crystal & symmetry & case & experiment & functional & remark & V/N [Å^3/atom] \\
\hline
InNbS4 & Cmmm & at 8 GPa & - & DFT (PBEsol) & - & 20.3 \\
rhombohedral AuBiNCl & R3m, #160 & - & - & DFT-LDA & - & 18.7 \\
monoclinic KFeSSe & Cc, #9 & +1.2% biaxial strain in the (001) plane & - & DFT (PBE) & not the ground state & 26.7 \\
monoclinic TiWTa₂ & C2/m, #12 & C2/m order with 44% unlike pairs & - & PET-OMAD-S (machine-learned potential) & - & 16.7 \\
monoclinic SnPbBr₄ & P2/m, #10 & - & - & rev-vdW-DF2 & - & 34.6 \\
orthorhombic Li₂CoCl₄ & Cmmm, #65 & +1% uniaxial strain along [010] & - & SevenNet-l3i5 (machine-learned potential) & - & 19.5 \\
tetragonal SiO₂ & I4/mmm, #139 & at 9 GPa & SiO2 (P3221) at ambient pressure: volume 12.58 Å³/atom (298 K, diffraction) & non-SCC DFTB (tight binding) & - & 15.7 \\
cubic Ag₂O & - & - & volume 17.50 Å³/atom (diffraction) & DFT-LDA & - & 16.6 \\
Cs2SnPbCl6 & P4/mmm & +1% biaxial strain in the (001) plane & - & PET-MAD-S 1.6+D3(BJ) (machine-learned potential) & - & 35.5 \\
tetragonal SnSe₂ & I-42d, #122 & - & SnSe2 (P-3m1): volume 25.64 Å³/atom (diffraction) & WC & doubtful: it relaxed to a cell whose proportions differ from the given one's by over 8% & 30.0 \\
monoclinic MnFePd₃Co₃ & P2/m, #10 & - & - & DFT (PBEsol) & - & 12.6 \\
monoclinic ordered InP₀.₂As₀.₈ & Cm, #8 & - & - & SevenNet-l3i5 (machine-learned potential) & - & 29.0 \\
monoclinic Cu₃Al₂ & C2/m, #12 & +1.5% biaxial strain in the (001) plane & - & PET-OMat-S (machine-learned potential) & - & 13.1 \\
Pd3AuInSn & P3m1 & - & - & RPBE & - & 18.1 \\
SrBaF4 & P4/mmm & - & - & PET-MAD-S 1.6 (machine-learned potential) & - & 18.0 \\
Hf & Fm-3m & - & Hf (P63/mmc): volume 22.35 Å³/atom (diffraction) & DFT (PBEsol) & doubtful & 21.5 \\
tetragonal Lu₂MnAlO₆ & P4/mmm, #123 & - & - & PET-OMat-S (machine-learned potential) & - & 10.6 \\
orthorhombic Co₅Pd & Amm2, #38 & +3% biaxial strain in the (001) plane & - & MEAM (force field) & - & 12.3 \\
WTi2VO8 & Pmmm & - & - & DFT (PBE) & - & 10.8 \\
trigonal Se & P3₁21, #152 & -2.25% biaxial strain in the (0001) plane & unstrained Se (P3121): volume 27.26 Å³/atom (diffraction) & PBE+D3 & - & 24.7 \\
tetragonal Cu₂ZnSnO₄ & P4mm, #99 & - & - & r2SCAN+D3(BJ) & - & 13.6 \\
Ba3B6Ge2O16 & P-1 & -1% biaxial strain in the (001) plane & unstrained Ba3B6Ge2O16 (P-1): volume 11.74 Å³/atom (293 K, diffraction) & DFT (PBEsol) & - & 11.7 \\
TiNb5C3N3 & Cm & - & - & DFT (PBE) & - & 10.9 \\
SnSi5C6 & P3m1 & -1.5% biaxial strain in the (10-10) plane & - & r2SCAN meta-GGA & - & 11.0 \\